DFT results

Crystal, Symmetry, Case, Functional, Cell volume per atom [Å³/atom], lab value
C4 Cl6 Ge2 O4 Ru1, P21/c, P = 3 GPa, rVV10, 18.6, C4 Cl6 Ge2 O4 Ru1 (P21/c) at ambient pressure: volume = 22.58 Å³/atom (diffraction)
C1 La5 Se4, I4, -, BLYP, 29.1, -